First-principles data

Sn2Ge4Se3Te3 (space group Cm, #8)
functional: SevenNet-l3i5 (machine-learned potential)
compression modulus: 31 GPa

Al2CO (space group R3m, #160)
functional: SevenNet-l3i5 (machine-learned potential)
remark: without LO-TO splitting
ω_max(Γ): 772 1/cm

TiVO4 (space group Pmn21), (010) surface, 7.4 Å film
functional: HSE06+D3(BJ)-ATM
largest on-site spin moment: 0.782 μB

GeSc2Sb2Te7 (space group P3m1, #156), arsenic-on-tellurium substitution (As_{Te}) (site 3 of 7), 1 in 21
functional: rVV10
lattice parameter a: 4.252 angstrom
cell parameter along the c axis: 23.78 angstrom
mean dopant-site bond length (CN = 3): 2.680 angstrom
volumetric strain based on volume per atom: -1.794 %

tetragonal LiInO2, (110) slab, 4.6 Å film
functional: PBEsol
ionization potential (IP): 5.03 eV

rock-salt ZrN, (110) slab, 9.8 Å film
functional: PBEsol
remark: doubtful: it includes the strain energy of another functional's geometry
specific surface energy: 2.94 J m⁻²

VPt2Si3 (space group Pmc21, #26), neutral platinum-on-vanadium antisite defect (Pt_{V}), 24-atom cell, from the pure elements
functional: LDA
ΔEf: 0.83 eV

Ga2Al2AsP3 (space group Fmm2, #42)
functional: PBE
average distance d_avg from As to the 4 nearest atoms: 2.463 angstrom

Ge4STe2Se (space group Pm, #6)
functional: rVV10
heat of formation: -0.18 eV/atom

SnGeO4 (space group Cmmm, #65), neutral tin-on-germanium antisite defect (Sn_{Ge}), 24-atom cell, from the pure elements
functional: PBEsol
ΔEf: 0.06 eV

YSn3 (space group Pm-3m)
functional: LDA
heat of formation: -0.52 eV/atom
measured: formation enthalpy -209.2 kJ/mol (calorimetry)

zinc-blende GaP (space group F-43m), (110) surface, 7.7 Å film
functional: r²SCAN
E_vac − E_CBM: 4.15 eV
measured: electron affinity 3.45 eV (single crystal, (110) face, cleaved surface, approximate preliminary value, photoemission)

MoW2S6 (space group Cm, #8)
functional: PBE+D3(BJ)
remark: doubtful
mean high-frequency relative permittivity: 12.20
zero-frequency electronic refractive index (directional average): 3.493

ScInO3 (space group R-3, #148), (0001) slab, 14.3 Å film
functional: r²SCAN
ionization potential (IP): 6.36 eV

AlTaO4 (space group P2/c, #13), (001) slab, 4.9 Å film
functional: PBEsol
specific surface energy: 1.46 J m⁻²

Na4HgP2 (space group R-3m, #166), neutral interstitial phosphorus (P_{i}), 28-atom cell, from the pure elements
functional: PBEsol
ΔEf: 1.16 eV

Ge3Si (space group R3m)
functional: LDA
volume per atom: 21.8 Å3/atom

In2GaAl2As5 (space group Cm)
functional: PBEsol
lattice parameter a: 7.151 angstrom
b: 4.129 angstrom
cell parameter along the c axis: 17.05 angstrom

tetragonal SrHfO3
functional: r²SCAN
computed energy gap: 4.71 eV
measured: SrHfO3 (cubic perovskite, Pm-3m): band gap 6.1 eV

ZrGeTe4 (space group Cmc21, #36), (110) slab, 7.7 Å film
functional: PET-OMat-S (machine-learned potential)
specific surface energy: 0.49 J m⁻²

CoSi2 (space group I4/mmm), neutral Co interstitial, under -1.2% of biaxial strain in the (001) plane, 24-atom cell, Si-rich
functional: PET-OMat-S (machine-learned potential)
ΔEf: 0.32 eV

γ-CuBr (space group F-43m, #216), (110) slab, 8.1 Å film
functional: CHGNet 0.3.0 (machine-learned potential)
remark: doubtful: this method may have relaxed the cell to another structure than the given one
specific surface energy: 0.01 J m⁻²

In2AlSb3 (space group P3m1, #156), magnesium-on-indium substitution (Mg_{In}) (site 4 of 4), 1 in 12
functional: revTPSS
remark: doubtful: it includes the strain energy of another functional's geometry
energy of substitution: -0.21 eV

MnP-type NiSi (space group Pnma), (001) surface, 11.0 Å film
functional: RPBE
density of electronic states g(E) within roughly 0.2 eV on either side of the Fermi level: 0.375 states/eV per atom

Ge3C (space group R3m, #160), neutral germanium-on-carbon antisite defect (Ge_{C}), 28-atom cell, Ge-rich
functional: LDA
remark: doubtful: it includes the strain energy of another functional's geometry
ΔEf: 0.13 eV

Co2Pd (space group Immm, #71)
functional: LDA
density of electronic states g(E) within roughly 0.4 eV on either side of the Fermi level: 1.136 states/eV per atom
DOS spin polarization near EF: -61.49 %
largest on-site spin moment: 1.702 μB

GeSi2N4 (space group Cc, #9), neutral vacant nitrogen site (Va_{N}) (site 2 of 4), 28-atom cell, from the pure elements
functional: LAK
remark: doubtful: it includes the strain energy of another functional's geometry
ΔEf: 4.49 eV

Cs2CuNbSe4 (space group Fddd, #70)
functional: PBEsol
lattice parameter a: 5.720 angstrom
b: 14.46 angstrom
cell parameter along the c axis: 25.17 angstrom
measured: a = 5.804, b = 14.486, c = 25.418 Å (293 K, diffraction, on the paper's own axes)

GeAs, ultrathin sheet
functional: r²SCAN
lattice parameter a: 3.770 angstrom
b: 21.91 angstrom
mean nearest-neighbor separation: 2.446 angstrom
separation of the outermost nuclei along the surface normal: 5.018 angstrom
average distance d_avg from Ge to the 4 nearest atoms: 2.455 angstrom

MgZn5O6 (space group P31m, #157), (10-10) slab, 14.8 Å film
functional: rigid-ion Morse (force field)
specific surface energy: 1.28 J m⁻²

hexagonal WSi2 (space group P6222), neutral W vacancy, 27-atom cell
functional: PBEsol
computed HOMO-LUMO gap: 0.000 eV

InGaP2 (space group P3m1, #156), (11-20) slab, 8.1 Å film
functional: PBE
mean nearest-neighbor separation: 2.405 angstrom
separation of the film's two opposite outermost atomic planes: 6.734 angstrom
minimum distance between any two atoms: 2.327 angstrom